{"formula": "AgAlO2", "sg": "P63/mmc", "xc": "TPSS", "volume [Å^3/atom]": 11.2, "measured": "volume 11.09 Å³/atom (diffraction)"}
{"formula": "Cs2BiOF5", "sg": "I4mm", "case": "on the lattice of Cs2SbOF5", "xc": "DFT-r2SCAN", "lowest zone-centre optic mode frequency (negative when imaginary) [cm^-1]": 43.90, "relative permittivity εr (electronic contribution, averaged over directions)": 2.269, "polarization-averaged long-wavelength refractive index": 1.506, "refractive index difference ne − no": 0.036}
{"formula": "BaZnOTe", "sg": "P63mc, No. 186", "xc": "evGW0@r2SCAN", "computed minimum direct band gap [eV]": 3.491}
{"formula": "YAlF6", "sg": "Fm-3m, No. 225", "xc": "DFT-r2SCAN", "remark": "doubtful", "mh* (harmonic average over directions) [mₑ]": 3.873}
{"formula": "Zn2CdSe3", "sg": "I212121, No. 24", "xc": "DFT-HSE06", "theoretical density [g cm⁻³]": 5.936, "average nearest-neighbor distance [Å]": 2.534, "unit cell dimension a [Å]": 4.114, "unit-cell edge length b [Å]": 6.962, "c lattice constant [Å]": 18.76, "average distance d_avg from Zn to the 4 nearest atoms [Å]": 2.524}
{"formula": "Al4Ge", "sg": "I4/m", "xc": "DFT-r2SCAN", "lowest zone-centre optic mode frequency (negative when imaginary) [cm^-1]": 122.4}
{"formula": "Pt8NiPd", "sg": "P4/m, No. 83", "case": "(001) in-plane biaxial strain of +1.6%", "xc": "WC", "density of states within about 0.2 eV of the Fermi energy [states/eV per atom]": 1.721, "degree of spin polarisation around EF [%]": -17.82, "maximum spin magnetic moment on a single atom [Bohr magnetons]": 0.724}
{"formula": "InGa4Sb3Te3", "sg": "Pmm2, No. 25", "xc": "DFT-r2SCAN", "mh* (harmonic average over directions) [mₑ]": 0.436, "highest zone-center phonon frequency of the computed cell [cm^-1]": 227.8, "excess enthalpy over a mechanical mixture of Pmm2 Ga5Sb3Te3 and Pmm2 In5Sb3Te3 [meV per atom]": 14.34}
{"formula": "Cd5PbSSe5", "sg": "R3, No. 146", "xc": "DFT-r2SCAN", "mh* (harmonic average over directions) [mₑ]": 0.992}
{"formula": "Sr2IrPtIn4", "sg": "Amm2", "case": "on the lattice of Sr2CoIrIn4", "xc": "vdW-DF2", "density of states within about 0.2 eV of the Fermi energy [states/eV per atom]": 0.548}
{"formula": "Cu2AgSbTe4", "sg": "C2/m, No. 12", "xc": "DFT-HSE06", "remark": "doubtful: the cell and its end members may not have kept one structure", "excess enthalpy over a mechanical mixture of C2/m Ag3SbTe4 and C2/m Cu3SbTe4 [meV per atom]": 2.921}
{"formula": "Al2WO6", "sg": "P-31m, No. 162", "case": "(0001) in-plane biaxial strain of -1.2%", "xc": "r2SCAN+D3(BJ)-ATM", "volume [Å^3/atom]": 9.1}
{"formula": "Ca4Po3S", "sg": "Pm-3m, No. 221", "xc": "DFT-r2SCAN", "formation energy per atom [eV/atom]": -1.73}
{"formula": "TiCo2Al2", "sg": "I4/mmm, No. 139", "case": "external pressure of 2 GPa", "xc": "optB86b-vdW", "density of states within about 0.2 eV of the Fermi energy [states/eV per atom]": 0.909, "degree of spin polarisation around EF [%]": -23.45, "maximum spin magnetic moment on a single atom [Bohr magnetons]": 1.247}
{"formula": "In2GaAl2N5", "sg": "R3m", "case": "-1% uniaxial strain along [1-100]", "xc": "DFT-HSE06", "computed band gap [eV]": 1.90}
{"formula": "Ag2ZnCl4", "sg": "I-4, No. 82", "xc": "DFT (LDA)", "computed minimum direct band gap [eV]": 1.815}